DFT results

Calculations on hexagonal Sn2GePb (space group P-6m2) (-1.6% (10-10) biaxial strain) with SevenNet-0 (machine-learned potential) yield a V/N of 34.8 Å^3/atom. Calculations on monoclinic Y6ScGaN8 (space group P2/m) (-3% (001) biaxial strain) with DFT (r2SCAN) yield a V/N of 13.0 Å^3/atom. With revTPSS, we obtain for Au5Sn (space group R32) a V/N of 17.8 Å^3/atom. As measured, it has a volume of 17.88 Å³/atom (diffraction). With PET-OMat-S (machine-learned potential), we obtain for CoNi2In3 (space group P-3m1) a V/N of 15.5 Å^3/atom. Calculations on orthorhombic NiAu2 (space group Cmcm) with MACE-MPA-0 (machine-learned potential) yield a V/N of 15.7 Å^3/atom. Calculations on rhombohedral Fr3Cs2AgSbP (space group R3m) with DFT-PBEsol yield a V/N of 41.4 Å^3/atom. With PET-OMat-S (machine-learned potential), we obtain for rhombohedral Pb2Cd2SnSe5 (space group R-3m) (ordering with R-3m symmetry, 0% of pairs unlike) a V/N of 27.0 Å^3/atom. Calculations on monoclinic Ti2NbTe4 (space group C2/m) with DFT-PBEsol yield a V/N of 23.0 Å^3/atom. With SCAN, we obtain for AlAs a V/N of 22.8 Å^3/atom. Measurements on it find a volume of 22.67 Å³/atom (diffraction). With DFT-PBEsol, we obtain for tetragonal Ca4Zr3O10 (space group I4/mmm) a V/N of 13.9 Å^3/atom. With rev-vdW-DF2, we obtain for trigonal GeBiTe3 (space group P-31m) a V/N of 33.8 Å^3/atom. Calculations on rhombohedral MoCo (space group R-3m) with EAM (force field) (remark: not the ground state) yield a V/N of 14.0 Å^3/atom. With SCAN+rVV10, we obtain for rhombohedral Mg2Sc2Pt3 (space group R-3m) (+1.5% (0001) biaxial strain) a V/N of 18.4 Å^3/atom. Calculations on tetragonal MgY2Ni4Si3 (space group P-4m2) (+0.5% (110) biaxial strain) with DFT-PBEsol yield a V/N of 15.2 Å^3/atom. Calculations on rhombohedral PbMg2As2O8 (space group R-3) with DFT (r2SCAN) yield a V/N of 12.2 Å^3/atom. Calculations on orthorhombic Au7Ni2In2 (space group Immm) with DFT-PBEsol yield a V/N of 17.1 Å^3/atom.